First-principles data

Crystal; Symmetry; System; measured; Method; Result
hcp cadmium; -; uniaxially strained by -0.8% along [0001]; "unstrained Cd (hcp, P63/mmc): a = 2.979, c = 5.617 Å (298 K); unstrained Cd (hexagonal, P63/mmc): density 8.65 g/cm³ (298 K)"; PBEsol; "cell length a 2.941 Å; c 5.601 Å; density 8.898 g/cm³; mean distance to the closest neighbouring atom 2.941 Å; smallest first-neighbour distance of cadmium 2.941 Å; distance from Cd to its farthest first-shell neighbor 3.275 Å"
alpha-tin; -; pressurized to 1 GPa; "Sn (alpha, Fd-3m) at ambient pressure: a = 6.489 Å; Sn (α, Fd-3m) at ambient pressure: density 5.76 g/cm³ (293 K)"; r2SCAN; "cell length a 6.518 Å; density 5.694 g/cm³; mean distance to the closest neighbouring atom 2.823 Å; smallest first-neighbour distance of tin 2.823 Å; distance from Sn to its farthest first-shell neighbor 2.823 Å; relative volume variation -2.181 %"
CsCl-type ruthenium aluminide; -; pressurized to 5 GPa; "RuAl (Pm-3m) at ambient pressure: a = 2.992 Å (diffraction); RuAl (B2, Pm-3m) at ambient pressure: density 7.95 g/cm³"; PBEsol; "cell length a 2.954 Å; density 8.247 g/cm³; mean distance to the closest neighbouring atom 2.558 Å; smallest first-neighbour distance of aluminum 2.558 Å; distance from Al to its farthest first-shell neighbor 2.558 Å; relative volume variation -2.140 %"
cubic cesium silver antimony chloride; -; -; a = 10.701 Å (powder X-ray diffraction); r2SCAN; "cell length a 10.69 Å; density 3.846 g/cm³; mean distance to the closest neighbouring atom 2.881 Å; smallest first-neighbour distance of silver 2.697 Å; distance from Ag to its farthest first-shell neighbor 2.697 Å"
α-tantalum hemicarbide; -; -; a = 3.104, c = 4.941 Å (Mo2C type, pseudohexagonal), density 14.8 g/cm³ (Mo2C type, pycnometer); PBEsol; "cell length a 3.097 Å; c 4.923 Å; density 15.18 g/cm³; mean distance to the closest neighbouring atom 2.179 Å; smallest first-neighbour distance of carbon 2.179 Å; distance from C to its farthest first-shell neighbor 2.179 Å"
tetragonal sodium zinc antimonide; P4/nmm, No. 129; -; a = 4.442 Å; PBEsol; "cell length a 4.394 Å; c 7.401 Å; density 4.883 g/cm³; mean distance to the closest neighbouring atom 2.903 Å; smallest first-neighbour distance of antimony 2.745 Å; distance from Sb to its farthest first-shell neighbor 2.745 Å"
α-bismuth; -; pressurized to 4 GPa; Bi (rhombohedral, R-3m) at ambient pressure: a = 4.546, c = 11.862 Å (298 K), density 9.8 g/cm³ (298 K); PBEsol; "cell length a 4.446 Å; c 11.13 Å; density 10.93 g/cm³; mean distance to the closest neighbouring atom 3.047 Å; smallest first-neighbour distance of bismuth 3.047 Å; distance from Bi to its farthest first-shell neighbor 3.297 Å"
rock salt rubidium chloride; Fm-3m, No. 225; pressurized to 0.5 GPa; "RbCl (NaCl structure, Fm-3m) at ambient pressure: a = 6.571 Å (x-ray diffraction); RbCl (NaCl type, Fm-3m) at ambient pressure: density 2.76 g/cm³"; PBEsol; "cell length a 6.480 Å; density 2.952 g/cm³; mean distance to the closest neighbouring atom 3.240 Å; smallest first-neighbour distance of rubidium 3.240 Å; distance from Rb to its farthest first-shell neighbor 3.240 Å; relative volume variation -2.792 %"
cubic diamond (carbon); -; pressurized to 4 GPa; C (diamond, Fd-3m) at ambient pressure: a = 3.566 Å, density 3.515 g/cm³ (293 K); PBEsol; "cell length a 3.543 Å; density 3.586 g/cm³; mean distance to the closest neighbouring atom 1.534 Å; smallest first-neighbour distance of carbon 1.534 Å; distance from C to its farthest first-shell neighbor 1.534 Å; relative volume variation -0.871 %"
tetragonal CaPd2Ge2; I4/mmm, No. 139; -; a = 4.322, c = 9.967 Å (ThCr2Si2-type tetragonal, 300 K, powder XRD); r2SCAN; "cell length a 4.289 Å; c 10.20 Å; density 7.049 g/cm³; mean distance to the closest neighbouring atom 2.660 Å"
marcasite-type ruthenium diarsenide; Pnnm, No. 58; -; a = 5.41, b = 6.17 Å (on the paper's own axes), density 8.25 g/cm³ (anduoite (marcasite type)); PBEsol; "cell length a 5.437 Å; lattice constant b 6.177 Å; c 2.969 Å; density 8.357 g/cm³; mean distance to the closest neighbouring atom 2.437 Å; smallest first-neighbour distance of arsenic 2.437 Å"
delafossite ScCuO2; R-3m, No. 166; (10-10)-plane biaxial strain: +3%; unstrained ScCuO2 (3-layer polytype, R-3m): a = 3.223, c = 17.071 Å (powder X-ray diffraction); PBEsol; "cell length a 3.175 Å; c 17.49 Å; density 4.467 g/cm³; mean distance to the closest neighbouring atom 1.922 Å; smallest first-neighbour distance of copper 1.860 Å; distance from Cu to its farthest first-shell neighbor 1.860 Å"
cubic boron nitride; -; pressurized to 4 GPa; "BN (cubic (β), F-43m) at ambient pressure: density 3480 kg/m³; BN (zinc blende, F-43m): a = 3.615 Å (high-pressure form)"; PBEsol; "cell length a 3.595 Å; density 3.547 g/cm³; mean distance to the closest neighbouring atom 1.557 Å; smallest first-neighbour distance of nitrogen 1.557 Å; distance from N to its farthest first-shell neighbor 1.557 Å; relative volume variation -1.012 %"
tetragonal In3As2Sb; I-4m2, No. 119; -; -; PBEsol; "cell length a 4.417 Å; c 18.64 Å; density 5.627 g/cm³; mean distance to the closest neighbouring atom 2.680 Å"
cubic potassium fluoride; Fm-3m, No. 225; -; a = 5.34 Å (rock-salt, powder X-ray diffraction), density 2.48 g/cm³ (cubic, 298 K); PBEsol; "cell length a 5.292 Å; density 2.604 g/cm³; mean distance to the closest neighbouring atom 2.646 Å; average bond length from K to its 6 closest atoms 2.646 Å"
cristobalite-type boron phosphate; -; pressurized to 16 GPa; "BPO4 (H0_7, I-4) at ambient pressure: a = 4.341, c = 6.653 Å; BPO4 (I-4) at ambient pressure: density 2.81 g/cm³"; PBEsol; "cell length a 3.935 Å; c 6.699 Å; density 3.387 g/cm³; mean distance to the closest neighbouring atom 1.463 Å; smallest first-neighbour distance of oxygen 1.450 Å; distance from O to its farthest first-shell neighbor 1.530 Å"